DFT results

With optB86b-vdW, we obtain for a 2D sheet of monoclinic platinum palladium selenide (PtPdSe₄) (space group C2/m) (2-layer) a work function of 5.09 eV. Calculations on tetragonal FeCo₂Ni₂ intermetallic (space group I4mm) with DFT-PBEsol yield a transverse sound velocity vt of the polycrystalline aggregate of 3.387 km/s and a θD from the mean sound velocity of 513.3 K. With r2SCAN+SOC, we obtain for the (110) surface of Sn5As4P (space group I4/mmm) (11.3 Å film) a density of states N(E) averaged over approximately EF ± 0.2 eV of 0.370 states/eV per atom. Calculations on tetragonal Nb₃Co₂Cu intermetallic (space group P4/mmm) with HSE12s yield a density of states N(E) averaged over approximately EF ± 0.4 eV of 0.818 states/eV per atom. Calculations on Pt2Ge (space group I4/mmm) with DFT-r2SCAN yield an a of 3.972 Å and a c lattice constant of 6.314 Å. Calculations on the (0 1 0) surface of triclinic InGa₃PSb₃ (space group P1) (d_slab = 8.5 Å) with DFT-PBEsol yield an E_vac − E_VBM of 4.71 eV. With DFT-PBEsol, we obtain for the (1 1 0) surface of tetragonal RhCo₂Ni intermetallic (space group P4mm) (d_slab = 5.4 Å) a surface energy of 2.72 J m-2. Calculations on a substitutional gallium impurity at the aluminum site in orthorhombic yttrium manganese aluminum sulfide (YMnAlS₄) (space group Imma) (1 out of 4) with PBEsol+DMFT (remark: not the ground state) yield a maximum long-time d-shell magnetic moment in the paramagnetic phase of 4.768 μB and a highest instantaneous on-site magnetic moment of the d electrons of 4.793 μB. Calculations on BaMnAs2O8 (space group C2/m) with DFT-PBEsol (remark: not the ground state) yield a calculated largest energy gap near the Fermi level of 0.746 eV and a calculated energy gap between occupied and unoccupied states of 0.746 eV. Calculations on rhombohedral Ga₃Al₂P₂Sb₃ (space group R3m) with DFT (LDA) yield a calculated E_gap of 0.00 eV. Calculations on a substitutional gold impurity at the copper site in hexagonal MnCuGa intermetallic (space group P6₃/mmc) (1 out of 12) with DFT-r2SCAN (remark: doubtful: it includes the strain energy of another functional's geometry) yield a substitution energy of -0.01 eV. Calculations on SnPb5S3Te2Se (space group Cm) with DFT-HSE06 (remark: doubtful: it includes the strain energy of another functional's geometry) yield an energy relative to the composition-weighted average of SnPb₅S₃Te₃ and SnPb₅S₃Se₃ in their Cm forms of -1.123 meV/atom. Calculations on the (101̄0) surface of hexagonal manganese cobalt germanide (MnCoGe) (space group P6₃/mmc) (d_slab = 7.0 Å) with DFT-r2SCAN (remark: doubtful) yield a work function of 4.69 eV. With r2SCAN+SOC, we obtain for the (1 0 0) surface of tetragonal tantalum tungsten nitride (TaWN) (space group P4/nmm) (d_slab = 9.2 Å) a surface energy of 3.62 J m-2. With PET-MAD-S 1.6 (machine-learned potential), we obtain for substitutional cadmium in tetragonal Al (space group I4/mmm) (1 out of 36) a substitution energy of 0.56 eV. With DFT-HSE06, we obtain for the (112̄0) surface of rhombohedral titanium indium nitride (Ti₂InN) (space group R3m) (d_slab = 6.1 Å) (remark: doubtful: it includes the strain energy of another functional's geometry) a surface energy of 1.82 J m-2. Calculations on a neutral vacant aluminum site (next to 2 Cu and 6 Ru) in orthorhombic NbRu₄CuAl₄ intermetallic (space group Amm2) (40-atom simulation cell) with DFT-r2SCAN yield an average outward displacement of the defect's nearest neighbors of -0.011 Å and a maximum displacement of a host atom from its unrelaxed position of 0.099 Å. With DFT-r2SCAN, we obtain for cubic CaYIr intermetallic (space group F4̄3m) a ΔHf of -0.55 eV per atom. With DFT-r2SCAN, we obtain for neutral antisite scandium on the strontium sublattice (site 2 of 2) in trigonal strontium scandium tantalum oxide (Sr₃ScTa₂O₉) (space group P3̄m1) (30-atom simulation cell) a density of states N(E) averaged over approximately EF ± 0.4 eV of 0.174 states/eV per atom. Calculations on monoclinic Ba₃Pt₇Pd₂ intermetallic (space group C2/m) with DFT-r2SCAN yield an a of 9.630 Å, a cell length b of 5.560 Å and a c lattice constant of 9.623 Å. Calculations on the (1 0 0) surface of orthorhombic cadmium zinc sulfide (Cd₃Zn₂S₅) (space group Imm2) (d_slab = 5.9 Å) with DFT-PBEsol yield a calculated E_gap of 1.93 eV. Calculations on a 2D sheet of orthorhombic Hf₂SSe₃ (space group Pmn2₁) (3-layer) with HSE06+D3 yield a calculated direct band gap of 1.290 eV and a reciprocal of the direction-averaged inverse hole effective mass of 0.205 m0. Measurements on bulk Hf2SSe3 (alloy, P-3m1) find a band gap of 1.35 eV (300 K, optical absorption edge). Calculations on a substitutional chromium impurity at the iron site in hexagonal MnFe intermetallic (space group P6̄m2) (1 out of 18) with BEEF-vdW yield a substitution energy of 0.17 eV. With DFT (LDA), we obtain for a substitutional arsenic impurity at the silicon site in monoclinic Ge₁₁Si (space group C2) (1 out of 4) a calculated energy gap between occupied and unoccupied states of 0.000 eV. Calculations on Sn substituting for P (next to 1 La, 2 Sc and 3 Y) in LaY2ScP4 (space group P2/m) (1 in 16) with r2SCAN+SOC yield a substitution energy of 2.86 eV. Calculations on a 2D sheet of rhombohedral GeBi₂S₄ (space group R3̄m) (2-layer) with DFT-HSE06 yield an E_vac − E_VBM of 6.41 eV. Calculations on InGaTeS (space group Ima2) with MACE-MPA-0 (machine-learned potential) yield a ΔHf of -0.42 eV per atom. With DFT-HSE06, we obtain for the (112̄0) surface of trigonal cerium titanium oxide (CeTi₂O₆) (space group P3̄1m) (d_slab = 10.1 Å) a calculated E_gap of 3.73 eV. As measured, bulk CeTi2O6 (C2/m) has a band gap of 2.7 eV. With r2SCAN+D3(BJ)-ATM, we obtain for a substitutional iodine impurity at the sulfur site (site 2 of 2) in 3R-MoS₂ (space group R3m) (1 out of 32) a net μ_spin per cell of 1 μB and a highest spin magnetic moment among all atomic sites of 0.225 μB. Calculations on a neutral vacant zinc site in trigonal magnesium copper zinc phosphide (Mg₃Cu₂Zn₂P₄) (space group P3̄m1) (33-atom simulation cell) with DFT-HSE06 yield a density of states N(E) averaged over approximately EF ± 0.4 eV of 0.159 states/eV per atom. With DFT-HSE06, we obtain for a substitutional oxygen impurity at the nitrogen site in orthorhombic InGaNSb (space group Pmn2₁) (1 out of 8) a density of states N(E) averaged over approximately EF ± 0.4 eV of 0.158 states/eV per atom. With DFT-PBEsol, we obtain for a (110)-oriented slab of Rh₈Pt intermetallic (~11 Å slab cut parallel to {100} of the cubic parent structure, with Au occupying the outermost Rh sites) a work function of 5.38 eV.